First-principles data

We ran MACE-MPA-0 (machine-learned potential) on Re3TiS4Te4 (space group R3m) and found that its volume is 22.3 Å³/atom.

When Tl2Te (thallous telluride) (space group P-3m1) (+3% biaxial strain in the (0001) plane) is calculated with r²SCAN, the volume is 36.8 Å³/atom. As measured, unstrained Tl2Te (C2/c) has a volume of 32.68 Å³/atom (293 K, diffraction).

We ran HSE12 on V2GaC MAX phase (+2% biaxial strain in the (0001) plane) and found that its volume is 11.8 Å³/atom.

When C12H8AgN5O3 (space group C2) is calculated with HSE06+D3(BJ), the volume is 11.1 Å³/atom. Experiment gives it a volume of 11.46 Å³/atom (293 K, diffraction).

When Mg2MnWO6 (space group P2_1/c) (spins alternating (001) planes) is calculated with r²SCAN, the volume is 10.6 Å³/atom.

When tetragonal dimolybdenum nitride is calculated with PET-OMat-S (machine-learned potential), the volume is 12.1 Å³/atom. When Mo2N (I41/amd) is measured, the volume is 11.76 Å³/atom (diffraction).

When MnP-type vanadium(II) sulfide is calculated with r²SCAN, the volume is 13.5 Å³/atom. When it is measured, the volume is 14.11 Å³/atom (diffraction).

We ran SevenNet-l3i5 (machine-learned potential) on Ti2CrIr2CuGa2 (space group P-4m2) (+0.5% uniaxial strain along [100]) and found that its volume is 14.0 Å³/atom.

When SiGeSb2Se6 (space group R3) is calculated with rev-vdW-DF2, the volume is 26.6 Å³/atom.

When C6F4I2 (space group P2_1/c) (+2% biaxial strain in the (001) plane) is calculated with PET-MAD-S 1.6+D3(BJ) (machine-learned potential), the volume is 17.9 Å³/atom. When unstrained C6F4I2 (P21/c) is measured, the volume is 17.39 Å³/atom (180 K, diffraction).

We ran PBEsol on LaSnO2Br (space group Cm) and found that its volume is 20.4 Å³/atom.

When NbPt3 (space group I4/mmm) (+1.2% biaxial strain in the (001) plane) is calculated with CHGNet 0.3.0 (machine-learned potential), the volume is 16.0 Å³/atom. Experiment gives unstrained NbPt3 (P21/m) a volume of 15.35 Å³/atom (diffraction).

We ran PBEsol on TiNiAl6 (space group C2/m) (at 5 GPa) and found that its volume is 14.2 Å³/atom.

When ZrCu3S4 (space group P-43m) is calculated with PET-MAD-S 1.6 (machine-learned potential), the volume is 21.3 Å³/atom.

We ran AM05 on Fe2TlTe3 (space group Cmcm) (spins parallel) and found that its volume is 25.6 Å³/atom.

We ran r2SCAN+rVV10 on SiSb4Te7 (space group P-3m1) (-2.4% biaxial strain in the (0001) plane) and found that its volume is 30.7 Å³/atom.

When B2 FeCo (space group Pm-3m) is calculated with PET-OMat-S (machine-learned potential), the volume is 11.5 Å³/atom. Experiment gives it a volume of 11.66 Å³/atom (diffraction).

We ran r²SCAN on Zr6MnSn2 (space group P-62m) (at 2 GPa) and found that its volume is 21.1 Å³/atom.

We ran r²SCAN on CdSc2O4 (space group P-42m) and found that its volume is 16.6 Å³/atom.

We ran LDA on W2RuCu (space group P4/mmm) and found that its volume is 13.8 Å³/atom.

We ran HSE06 on rock-salt indium monophosphide (-0.5% biaxial strain in the (001) plane) and found that its volume is 20.4 Å³/atom. In experiments on unstrained InP (F-43m), the volume is 25.27 Å³/atom (diffraction).

When PtZr3S6Se2 (space group R-3m) is calculated with HSE06, the volume is 23.3 Å³/atom.

We ran r²SCAN on Ti6NbAl5 (space group P2/m) (at 4 GPa) and found that its volume is 15.8 Å³/atom.

When LaRhGa (space group P-62m) is calculated with OFR2, the volume is 20.3 Å³/atom.

When EuCu4P3 (space group P4/mmm) is calculated with optPBE-vdW, the volume is 15.6 Å³/atom. In the lab, EuCu4P3 (P4/mmm) shows a volume of 15.31 Å³/atom (293 K, diffraction).

We ran GFN1-xTB (tight binding) on TaW3Se8 (space group Pmm2) and found that its volume is 18.5 Å³/atom.

When Zr8Cu2GaPd (space group P422) is calculated with PET-OMat-S (machine-learned potential), the volume is 19.7 Å³/atom.

When Rb2KNb3O9 (space group P3m1) is calculated with PBEsol, the volume is 13.2 Å³/atom.

We ran PBEsol on Au4Zn (space group I4/mmm) and found that its volume is 16.3 Å³/atom.

We ran SevenNet-l3i5 (machine-learned potential) on Mn3CuAl4 (space group Pmmm) (-2.4% biaxial strain in the (001) plane) and found that its volume is 12.3 Å³/atom.

We ran r²SCAN on Ru4Co2PtNi (space group Amm2) and found that its volume is 12.8 Å³/atom.

When Sc2TeS (space group P4/mmm) is calculated with r²SCAN, the volume is 22.0 Å³/atom.